compound	space group	case	method	result	measured
Ba₃Ti₂SnO₉	#38	+2.4% uniaxial strain along [001], other dimensions held	DFT-PBE	strain energy per atom 4.033 meV/atom; uniaxial stress σ (positive in tension) 4.110 GPa	-
Mg3ZnO4	P-6m2	-	MACE-MPA-0 (machine-learned potential)	ΔE_f -2.47 eV per atom	-
PbHgZn2Te4	Cm	-	PET-OMat-S (machine-learned potential)	lowest zone-centre optic mode frequency (negative when imaginary) 17.38 cm⁻¹	-
SnGeSi₂O₈	#10	-	DFT-PBEsol	ΔE_f -2.11 eV per atom	-
AgMg₂GaSe₄	#31	+1.2% biaxial strain in the (010) plane	DFT-PBEsol	calculated bandgap 1.28 eV	-
BaPbZr₂O₆	#25	+3% biaxial strain in the (010) plane	PET-OMat-S+D3(BJ) (machine-learned potential)	strain energy per atom 19.15 meV/atom; average of the two in-plane principal stresses (tension taken as positive) 6.105 GPa	-
InAl₃O₆	#8	-	DFT-PBE	m_e* 0.34 m₀	-
MnBr₂ (manganese dibromide)	#12	+0.8% biaxial strain in the (001) plane	rVV10	net magnetic moment μ 0.00 μ_B/atom	-
NbMoS₄	-	two-dimensional (2D) nanosheet, +1% uniaxial strain in its plane, at right angles to a shortest lattice vector	PW91	work function 6.09 eV	-
Si (silicon)	-	-	AM05	mean atomic volume 20.2 Å3/atom	volume = 20.02 Å³/atom (298 K, diffraction)
HgBe₂SeTe₂	#44	-	DFT-PBEsol	D_calc 6.367 g cm⁻³; mean nearest-neighbour (NN) spacing 2.425 Å; lattice parameter a 4.014 Å; lattice constant b 4.059 Å; unit-cell parameter c 17.70 Å; average distance from the Be site to its 4 nearest neighbors 2.407 Å	-
Hf₂ZrGeO₈	#8	-	PBEsol+U	calculated E_g (direct) 3.699 eV	-
Mo₃Al₈	#12	-1% uniaxial strain along [010]	DFT (r2SCAN)	maximum distance from Mo to its first-shell neighbors 2.995 Å; average transverse strain 0.300 %	-
InAlPAs	#25	+0.5% uniaxial strain along [001]	DFT-PBEsol	strain energy per atom 0.110 meV/atom; uniaxial stress σ (positive in tension) 0.310 GPa	-
Si₂CGe	#122	+0.75% biaxial strain in the (100) plane	DFT-PBEsol	strain energy per atom 1.136 meV/atom; average of the two in-plane principal stresses (tension taken as positive) 1.812 GPa	-
Sn₂ZrPtS₄Se₄	-	two-dimensional (2D) nanosheet	DFT-PBEsol	ionisation energy 5.88 eV	-